{"formula": "ordered GeS0.4Se0.2Te0.4", "sg": "I4mm, tetragonal", "xc": "DFT-HSE06", "optical reflectance for 589 nm light [%]": 62.44, "refractive index n (λ = 589 nm)": 4.487, "optical extinction coefficient at a wavelength of 589 nm": 4.205, "refractive index n (λ = 193 nm)": 1.163, "optical extinction coefficient at a wavelength of 193 nm": 2.179}
{"formula": "HfZr2PtAu2Al3", "sg": "Amm2", "case": "-4.5% biaxial strain in the (001) plane", "xc": "DFT-r2SCAN", "optical reflectance for 589 nm light [%]": 52.04, "refractive index n (λ = 589 nm)": 3.549, "optical extinction coefficient at a wavelength of 589 nm": 2.984, "refractive index n (λ = 193 nm)": 1.990, "optical extinction coefficient at a wavelength of 193 nm": 2.139}
{"formula": "Nb5Mo3", "sg": "P4/mmm, tetragonal", "xc": "SCAN", "optical reflectance for 589 nm light [%]": 59.51, "refractive index n (λ = 589 nm)": 3.515, "optical extinction coefficient at a wavelength of 589 nm": 3.787, "refractive index n (λ = 193 nm)": 0.998, "optical extinction coefficient at a wavelength of 193 nm": 3.024}
{"formula": "AuIn2SnBi", "sg": "P3m1, trigonal", "xc": "DFT-PBEsol", "optical reflectance for 589 nm light [%]": 80.48, "refractive index n (λ = 589 nm)": 1.472, "optical extinction coefficient at a wavelength of 589 nm": 4.904, "refractive index n (λ = 193 nm)": 0.539, "optical extinction coefficient at a wavelength of 193 nm": 1.829}
{"formula": "Cu2SiSe3", "sg": "Cm, monoclinic", "xc": "DFT-PBEsol", "remark": "doubtful: it relaxed to a cell whose proportions differ from the given one's by over 8%", "optical reflectance for 589 nm light [%]": 33.11, "refractive index n (λ = 589 nm)": 3.431, "optical extinction coefficient at a wavelength of 589 nm": 0.941, "refractive index n (λ = 193 nm)": 2.225, "optical extinction coefficient at a wavelength of 193 nm": 2.004}
{"formula": "FeCuSb2O6", "sg": "R3", "xc": "DFT-r2SCAN", "remark": "doubtful: the cells may be in different spin or electronic states, so their differences needn't come from the stated change", "optical reflectance for 589 nm light [%]": 18.11, "refractive index n (λ = 589 nm)": 2.446, "optical extinction coefficient at a wavelength of 589 nm": 0.271, "refractive index n (λ = 193 nm)": 1.914, "optical extinction coefficient at a wavelength of 193 nm": 1.078}
{"formula": "Ir8Ni", "sg": "I4/mmm, tetragonal", "case": "+1% biaxial strain in the (110) plane", "xc": "DFT-PBEsol", "optical reflectance for 589 nm light [%]": 76.80, "refractive index n (λ = 589 nm)": 2.756, "optical extinction coefficient at a wavelength of 589 nm": 5.780, "refractive index n (λ = 193 nm)": 0.941, "optical extinction coefficient at a wavelength of 193 nm": 1.961}
{"formula": "MgAl2O4 spinel", "sg": "Fd-3m", "case": "+1.5% uniaxial strain along [111], other dimensions held", "experimental value": "unstrained MgAl2O4 (Fd-3m): refractive index = 1.712 (powder, at 589 nm, grain immersion in white light)", "xc": "DFT-PBEsol", "optical reflectance for 589 nm light [%]": 8.034, "refractive index n (λ = 589 nm)": 1.791, "optical extinction coefficient at a wavelength of 589 nm": 0.000, "refractive index n (λ = 193 nm)": 2.036, "optical extinction coefficient at a wavelength of 193 nm": 0.223}
{"formula": "In2AlP3", "sg": "C2/m, monoclinic", "xc": "DFT-r2SCAN", "optical reflectance for 589 nm light [%]": 49.01, "refractive index n (λ = 589 nm)": 3.955, "optical extinction coefficient at a wavelength of 589 nm": 2.544, "refractive index n (λ = 193 nm)": 1.093, "optical extinction coefficient at a wavelength of 193 nm": 2.463}
{"formula": "Ti6GaSi", "sg": "P-6m2, hexagonal", "xc": "DFT-PBEsol", "optical reflectance for 589 nm light [%]": 56.62, "refractive index n (λ = 589 nm)": 3.345, "optical extinction coefficient at a wavelength of 589 nm": 3.459, "refractive index n (λ = 193 nm)": 1.743, "optical extinction coefficient at a wavelength of 193 nm": 2.484}
{"formula": "Ti2NbMn3", "sg": "P4/mmm, tetragonal", "case": "-1.5% uniaxial strain along [001]", "xc": "MS-B86bl", "optical reflectance for 589 nm light [%]": 56.79, "refractive index n (λ = 589 nm)": 5.144, "optical extinction coefficient at a wavelength of 589 nm": 3.141, "refractive index n (λ = 193 nm)": 0.734, "optical extinction coefficient at a wavelength of 193 nm": 2.615}
{"formula": "ordered RbAu3Sn0.5Ge0.5", "sg": "R3m, rhombohedral", "xc": "DFT-PBEsol", "optical reflectance for 589 nm light [%]": 44.21, "refractive index n (λ = 589 nm)": 2.914, "optical extinction coefficient at a wavelength of 589 nm": 2.361, "optical extinction coefficient at a wavelength of 193 nm": 1.438}
{"formula": "Mn2N", "sg": "P42/mnm", "xc": "DFT-r2SCAN", "optical reflectance for 589 nm light [%]": 51.79, "refractive index n (λ = 589 nm)": 3.421, "optical extinction coefficient at a wavelength of 589 nm": 2.973, "refractive index n (λ = 193 nm)": 1.241, "optical extinction coefficient at a wavelength of 193 nm": 1.451}
{"formula": "V3SnO8", "sg": "P2, monoclinic", "xc": "revTPSS", "optical reflectance for 589 nm light [%]": 18.52, "refractive index n (λ = 589 nm)": 2.506, "optical extinction coefficient at a wavelength of 589 nm": 0.102, "refractive index n (λ = 193 nm)": 2.126, "optical extinction coefficient at a wavelength of 193 nm": 1.415}
{"formula": "Nb3MoRu2", "sg": "P4/mmm, tetragonal", "case": "+1.5% uniaxial strain along [001]", "xc": "WC", "optical reflectance for 589 nm light [%]": 65.73, "refractive index n (λ = 589 nm)": 4.104, "optical extinction coefficient at a wavelength of 589 nm": 4.674, "refractive index n (λ = 193 nm)": 0.867, "optical extinction coefficient at a wavelength of 193 nm": 2.989}
{"formula": "La2Ni4InSi3", "sg": "P-4m2, tetragonal", "xc": "DFT-r2SCAN", "optical reflectance for 589 nm light [%]": 48.65, "refractive index n (λ = 589 nm)": 2.552, "optical extinction coefficient at a wavelength of 589 nm": 2.695, "refractive index n (λ = 193 nm)": 1.712, "optical extinction coefficient at a wavelength of 193 nm": 1.925}